Computed values

With r2SCAN+rVV10, we obtain for USb2O6 (C2/m) a density of 7.26 g/cm³, an E_hull (compound itself excluded from the hull) of 7 meV/atom and a crystal binding energy relative to isolated atoms of 5.47 eV/atom.

Calculations on cesium dichloroiodide (Pa-3) with DFT (r2SCAN) yield a density of 3.39 g/cm³, an E_hull (compound itself excluded from the hull) of -37 meV/atom and a crystal binding energy relative to isolated atoms of 2.45 eV/atom. As measured, CsICl2 (R-3m) has a density of 3.86 g/cm³.

Calculations on Ba3IrSi3N3 (P6_3/m) with hybrid DFT (HSE06) yield a theoretical VBM–CBM gap of 0.71 eV.

Calculations on Li4SnS4 (I-4) (compare: structure) with RPBE against the same structure yield a RPBE energy relative to the lower-energy structure reported for its trial of 20 meV/atom.

With r2SCAN+rVV10, we obtain for AgCoCl3 (P3m1) a ΔEf of -0.77 eV/atom.

Calculations on montroydite (HgO) (Pnma) with hybrid DFT (HSE06) yield a theoretical minimum direct band gap of 2.93 eV.

Calculations on magnesium chloride (P-62m) with vdW-DF-cx yield a total magnetic moment per atom of 0.00 μB/atom.

With r2SCAN+rVV10, we obtain for Sr2CrCl6 (P-1) a total magnetic moment per atom of 0.00 μB/atom.

With r2SCAN+rVV10, we obtain for CsPaTe3 (I4/mcm) a total magnetic moment per atom of 0.00 μB/atom.

With DFT (r2SCAN), we obtain for Co8S7 (Amm2) a total magnetic moment per atom of 0.00 μB/atom.

With r2SCAN+U, we obtain for NiFe2O4 (R3m) a total magnetic moment per atom of 0.71 μB/atom. Measurements on NiFe2O4 (inverse spinel, Fd-3m) find a saturation moment per atom of 0.329 μB (extrapolated to 0 K).

With DFT-PBE, we obtain for CoAsS (P21/c) a total magnetic moment per atom of 0.00 μB/atom.

With r2SCAN+rVV10, we obtain for holmium oxychloride (P4/nmm) (remark: 4f levels left out) a theoretical VBM–CBM gap of 5.57 eV.

Calculations on CaGa2N2 (P6_3/mmc) with DFT (r2SCAN) yield a ΔEf of -0.77 eV/atom.

With DFT (r2SCAN), we obtain for Cs2SrPbSn3 (P21/m) a total magnetic moment per atom of 0.00 μB/atom.

With DFT (r2SCAN), we obtain for MoBe4C3 (P6_3/mmc) a density of 4.62 g/cm³, an E_hull (compound itself excluded from the hull) of 1 meV/atom and a crystal binding energy relative to isolated atoms of 5.72 eV/atom.

With PBE0, we obtain for tetragonal YOF (P4/nmm) a theoretical minimum direct band gap of 7.67 eV and a density of 5.14 g/cm³. When YOF (R-3m) is measured, the band gap is 7.2 eV (powder). When YOF (phase not stated) is measured, the density is 5.18 g/cm³.

With DFT (r2SCAN), we obtain for LiMn3O4 (Cmmm) a largest atom-resolved magnetic moment of 3.98 Bohr magnetons, a magnetisation μ0M of 0.06 T, a Fermi-level spin polarization magnitude of 56 % and a ferromagnetic stabilization energy relative to the lowest competing magnetic order of -94 meV per magnetic atom.

With DFT (r2SCAN), we obtain for LiAgCu2Se2 (P4mm) a theoretical VBM–CBM gap of 0.00 eV.

Calculations on Li2La2Sb3As (P4mm) with DFT (r2SCAN) yield a total magnetic moment per atom of 0.00 μB/atom.

Calculations on bismuth tungstate (Aea2) with hybrid DFT (HSE06) yield a theoretical VBM–CBM gap of 3.14 eV.

With DFT (r2SCAN), we obtain for CsAgAu2S2 (C2/m) a total magnetic moment per atom of 0.00 μB/atom.

Calculations on Cs2KYBr6 (Fm-3m) with r2SCAN0 yield a theoretical minimum direct band gap of 6.59 eV, a density of 3.57 g/cm³ and an E_hull (compound itself excluded from the hull) of 15 meV/atom.

With DFT-PBE, we obtain for NaMnSi2O6 pyroxene a total magnetic moment per atom of 0.00 μB/atom.

Calculations on V7Al3 (I4/m) with DFT (r2SCAN) yield a cell volume per atom of 14.3 Å³/atom.

With DFT (r2SCAN), we obtain for DyRh4In3 (P4/mmm) a density of 11.12 g/cm³, an E_hull (compound itself excluded from the hull) of -11 meV/atom and a N(EF) of 0.22 per eV per atom.

Calculations on RbBe2CN3 (Amm2) with r2SCAN+rVV10 yield a shear modulus G of 38 GPa and an E of 98 GPa.

With DFT (r2SCAN), we obtain for LiMnCuGe (F-43m) a largest atom-resolved magnetic moment of 3.82 Bohr magnetons, a magnetisation μ0M of 0.00 T and a ferromagnetic stabilization energy relative to the lowest competing magnetic order of -143.5 meV per magnetic atom.

With r2SCAN+U, we obtain for NaSrFeRhO6 (R3) a total magnetic moment per atom of 0.00 μB/atom.

Calculations on Cu4Mn3O8 (C2/m) with DFT-PBE yield a cell volume per atom of 11.1 Å³/atom.

Calculations on BiAs3Te6 (Cm) with r2SCAN+rVV10 yield a density of 6.43 g/cm³, an E_hull (compound itself excluded from the hull) of 24 meV/atom and a crystal binding energy relative to isolated atoms of 2.72 eV/atom.

Calculations on double perovskite Gd2NiMnO6 with DFT-PBE yield a ΔEf of -2.43 eV/atom.